Simulation summary

At the DFT (PBE) level, CdMgS2 (P3m1, trigonal) shows a GH of 18.20 GPa, a Young's modulus (Voigt–Reuss–Hill average) of 49.08 GPa, a C11 of 80.07 GPa, a C12 of 44.75 GPa and a C13 of 37.73 GPa.
According to DFT (PBEsol), WCo5 (Pmmm, orthorhombic) has an E_f of 0.1 eV atom⁻¹.
At the DFT-LDA level, tetragonal PbVO3 (↑↓↑↓ spin stacking of (100) planes) (remark: doubtful: it includes the strain energy of another functional's geometry) shows an energy relative to the ferromagnetically initialized configuration of 2.04 meV per V atom.
According to DFT (PBEsol), In2GeSiO7 (Cm, monoclinic) (sheared by +4.5% between the [001] and [010] axes) has a nearest-neighbor distance averaged over all atoms of 1.762 Å, a shortest bond length from O to its first coordination sphere of 1.613 Å and a longest O–neighbour distance in the first coordination sphere of 1.765 Å.
At the DFT (PBEsol) level, SnSi5C6 (P3m1, trigonal) shows a bulk modulus of 202 GPa.
At the PET-MAD-S 1.6 (machine-learned potential) level, NbW3CN3 (P3m1, trigonal) shows a C44 of 109.9 GPa.
At the EAM (force field) level, FePdPt2 (Pmmm, orthorhombic) (sheared by +0.75% between the [010] and [100] axes) shows a strain-induced change in total energy of 0.245 meV/atom and a shear stress of 0.754 GPa.
According to DFT (PBEsol), Sc2YAlN4 (P4/mmm) has a bulk modulus of 193 GPa.
According to DFT (PBE), Zr2AgC (P63/mmc, hexagonal) has a DOS near EF (about ±0.2 eV) of 0.818 states/eV per atom.
According to DFT (PBEsol), WReO6 (P4/mbm, tetragonal) has an E_f of -1.9 eV atom⁻¹.
At the DFT (PBE) level, TiPt3Si3Ge (Pm, monoclinic) shows a DOS near EF (about ±0.2 eV) of 0.547 states/eV per atom.
At the DFT (PBEsol) level, HfV3O8 (P-4m2, tetragonal) (remark: doubtful) shows a highest spin moment of any atom of 0.845 μ_B.
At the PET-OMat-S (machine-learned potential) level, HfZr3O8 (Pmm2, orthorhombic) (under biaxial strain of +3% in the (010) plane) (remark: without LO-TO splitting) shows a highest Γ-point phonon frequency of 694 1/cm.
According to DFT (PBE), PbSiGe2 (P3m1) has an E_f of 0.2 eV atom⁻¹.
According to PET-OMAD-S+D3(BJ) (machine-learned potential), beta-Si3N4 (relaxed from P63) has an atomic volume of 10 Å3/atom. Measurements on it find a volume of 10.42 Å³/atom (diffraction).
At the DFT (PBEsol) level, cubic perovskite BaRuO3 (Pm-3m) (remark: doubtful) shows a net magnetic moment μ of 0.2 Bohr magnetons per atom. In experiments on it, the saturation moment per atom is 0.16 μB (3C cubic perovskite).